Simulation summary

Ba2Pd6Bi in C2/m | r2SCAN | nearest-neighbour Pd–Pd distance: 2.70 Å | d_NN(Pd–Bi): 2.76 Å | d_NN(Ba–Pd): 3.11 Å
InScZnTe₃ in Pnma | r2SCAN+rVV10 | pressure derivative of the band gap: -126 meV/GPa | calculated band gap volume deformation potential: 3.58 eV | calculated direct-gap volume deformation potential a_V: 2.42 eV | bulk modulus −V(∂P/∂V): 28.4 GPa
Al₃Ga₂PdMg₃ in P6̄2m | r2SCAN | enthalpy of formation: -0.3 eV atom⁻¹
PuClF₂ in Cmcm | r2SCAN | conduction-band density-of-states effective mass: 12 m_e | N_c at 300 K: 1e+21 per cm³ | energy of the next same-spin conduction band above the lowest conduction band: 0.00 eV | energy offset to the CBM of the other spin channel: 1.65 eV | hole effective mass m_h*: 27 m_e | m*_DOS,h: 15 m_e
Gd2UN4 in Pbam | r2SCAN | energy separation to the next valence band of the same spin: 0.19 eV
cubic praseodymium aluminate | r2SCAN | mean atomic volume: 11 Å3/atom; vs measured: PrAlO3 (R-3c): volume = 10.78 Å³/atom (diffraction)
Pd₂VNb in P4/mmm | r2SCAN | d_NN(Nb–V): 2.75 Å | nearest-neighbour Pd–Pd distance: 2.75 Å
MnFrAs in P4/nmm | r2SCAN+rVV10 | energy above hull (E_hull): 0.0 meV per atom | mass per unit volume: 6.56 g/cm³ | E_form (SOC): -0.639 eV atom⁻¹
AuAgPt in C2/m | r2SCAN | Ag-site V_zz: 2.80 ×10²¹ V/m² | asymmetry parameter η of the Ag EFG tensor: 0.33
RbPuMo2O8 in P-3m1 | HSE06 | calculated smallest valence-to-conduction band separation at the same k-point: 2.57 eV
AlAg in P4/nmm | r2SCAN | abs. cross section per particle volume (small sphere in water, 400–700 nm): 9.3 μm²/μm³ | abs. cross section per particle volume (small sphere in water, 700–1350 nm): 3.6 μm²/μm³
PaIrS4 in Cccm | r2SCAN | enthalpy of formation: -1.2 eV atom⁻¹
C₈H₁₁CdN₉O₁₀ in P1̄ | r2SCAN+rVV10 | Bader partial charge averaged over Cd sites: 1.40 e | Bader partial charge averaged over C sites: 0.88 e | Bader partial charge averaged over O sites: -0.82 e | Bader partial charge averaged over N sites: -0.57 e | Bader partial charge averaged over H sites: 0.45 e
Zr3GaN in Cmcm | r2SCAN (remark: metallic, and in good metals electrons carry most of the heat) | electronic thermal conductivity from the Wiedemann–Franz law at 300 K: 22 W/m-K | Pugh's ratio B/G: 1.58 | speed of longitudinal sound waves: 6.38 km/s | transverse speed of sound: 3.74 km/s | mean acoustic wave velocity: 4.14 km/s | Debye temp.: 478 K | theoretical minimum κ_L: 1.2 W/m-K
VO(SeO₃)·H₂O in P1̄ | r2SCAN+U+rVV10 | V-site V_zz: 1.48 ×10²¹ V/m² | asymmetry parameter η of the V EFG tensor: 0.06 | unsigned quadrupole coupling constant (QCC) of V: 1.86 MHz | highest NQR transition frequency for V: 0.399 MHz | Se-site V_zz: -35.8 ×10²¹ V/m² | asymmetry parameter η of the Se EFG tensor: 0.12
CdSrP₄O₁₂ in P2₁/c | r2SCAN | b-axis hole effective mass: 28 m_e | hole effective mass at 8° from the normal to the ab plane: 47 m_e
AlFe₁₄Si in P4/mmm | r2SCAN | bulk modulus B_0: 171 GPa
ZnPt₄La in P6̄m2 | r2SCAN | d_NN(Pt–Zn): 2.65 Å | nearest-neighbour Pt–Pt distance: 2.67 Å | d_NN(La–Pt): 3.15 Å
Al₂CuIr₂CrZr₂ in P4̄m2 | r2SCAN | Fermi-level DOS projected onto Zr 4d orbitals (per eV per Zr atom): 0.27 | Fermi-level DOS projected onto Cr 3d orbitals (per eV per Cr atom): 0.32 | Fermi-level DOS projected onto Ir 5d orbitals (per eV per Ir atom): 0.17 | Fermi-level DOS projected onto Cu 3d orbitals (per eV per Cu atom): 0.11 | Fermi-level DOS projected onto Al 3p orbitals (per eV per Al atom): 0.15
SmLa₂Rb₃S₆ in C2/m | r2SCAN+rVV10 | La-site V_zz: 6.35 ×10²¹ V/m² | asymmetry parameter η of the La EFG tensor: 0.00 | unsigned quadrupole coupling constant (QCC) of La: 31.6 MHz | highest NQR transition frequency for La: 6.78 MHz
Ru₂Y₂B₂C in C2/m | r2SCAN | bare conduction-electron plasma energy E_p: 3.38 eV | smallest principal value of unscreened ħω_p: 1.77 eV | lowest-energy plasmon: 16.84 eV | absorptance averaged over the solar spectrum in the opaque limit: 52 % | visible light transmission (VLT) through a 10 nm film: 27 % | width of the hyperbolic region: 0.00 eV
lithium niobate (LiNbO₃) in R3m | r2SCAN | mean atomic volume: 12 Å3/atom; vs measured: LiNbO3 (R3c): volume = 10.63 Å³/atom (293 K, diffraction)
C10H8F6N8O in Cc | r2SCAN+rVV10 | energy above hull (E_hull): 219 meV per atom | cohesive energy per atom: 4.84 eV atom⁻¹ | mass per unit volume: 1.88 g/cm³
CsAu2PSe4 in I222 | r2SCAN+rVV10 | mean atomic volume: 30 Å3/atom
Mo₄Ta₃ in R3̄m | r2SCAN | ρλ along the worst axis: 11.6 ×10⁻¹⁶ Ω m²
AgY₆Ge₂S₁₄ in P1 | HSE06 | calculated smallest valence-to-conduction band separation at the same k-point: 0.84 eV
C₄H₁₆Br₆N₂Sn in Pnnm | r2SCAN with spin–orbit coupling | SOC-induced valence-band spin splitting: 0.00 meV | spin-splitting parameter α of the valence band: 0.00 eV Å | conduction-electron spin splitting: 0.00 meV | linear spin-splitting coefficient of the conduction band: 0.00 eV Å
CsICl₄ in C2/c | r2SCAN+rVV10 shifted to the HSE06 gap | photon energy at which the direct absorption coefficient reaches 1 μm⁻¹: 3.74 eV | calculated absorption onset energy minus bandgap: 0.26 eV | photon energy at which the direct absorption coefficient reaches 10 μm⁻¹: 4.27 eV | 589 nm absorption coefficient due to k-conserving transitions: 0.00 per μm | ideal PCE at 0.5 μm absorber thickness (direct transitions only): 0.5 %
TiPuF₆ in P1̄ | r2SCAN+U | Pu 6d orbital occupancy per atom: 0.8 | occupied Pu 6d band center relative to the valence band maximum: -6.34 eV | Pu 5f orbital occupancy per atom: 5.2 | occupied Pu 5f band center relative to the valence band maximum: -0.82 eV | Ti 3d orbital occupancy per atom: 1.9 | occupied Ti 3d band center relative to the valence band maximum: -3.65 eV
Ga₂Ba₃ in P6₃/m | r2SCAN | calculated E_gap: 0.0 eV
Ga₄ZrSc in Immm | r2SCAN | bare conduction-electron plasma energy E_p: 4.34 eV | smallest principal value of unscreened ħω_p: 3.30 eV | lowest-energy plasmon: 15.59 eV | absorptance averaged over the solar spectrum in the opaque limit: 44 % | visible light transmission (VLT) through a 10 nm film: 23 % | width of the hyperbolic region: 0.00 eV
PdRuTi₂ in P4/mmm | r2SCAN | intensity reflection coefficient at 450 nm: 51 % | intensity reflection coefficient at 550 nm: 50 % | intensity reflection coefficient at 633 nm: 46 % | intensity reflection coefficient at 650 nm: 46 %